First-principles data

Compound, Space group, Case, Theory, Cell volume per atom [Å^3/atom], observed
Ta2P2SO, "P-1, no. 2", -, PBEsol, 15, -
Hf3GeO8, "I-42m, no. 121", -, HISS+SOC, 11, -
FeLiCs2C6N6, "Fm-3m, no. 225", -, PBEsol, 18, volume = 18.46 Å³/atom (diffraction)
Ni2Co2Fe3Mn, "Amm2, no. 38", -, MEAM (force field), 11, -
F, I-43m, -, PET-OMat-S+D3(BJ) (machine-learned potential), 21, -
Cd4SSe2Te, P-4m2, +0.5% uniaxial strain along [001], Stillinger-Weber (force field), 28, -
VZrSe4, "P2/m, no. 10", -, r²SCAN+rVV10, 23, -
Lu3Pb7, Cmmm, -, r2SCAN, 28, -
CdSrBa2Te4, "P2/m, no. 10", -, r2SCAN, 38, -
Co2Pb5, R-3m, -, HSE06, 23, -
Zn2SiO4 (zinc orthosilicate), "I-42d, no. 122", -, HSE06, 11, Zn2SiO4 (R-3): volume = 12.46 Å³/atom (diffraction)
SrRuO3, I4/mcm, -, r2SCAN, 12, SrRuO3 (Pnma): volume = 12.08 Å³/atom (diffraction)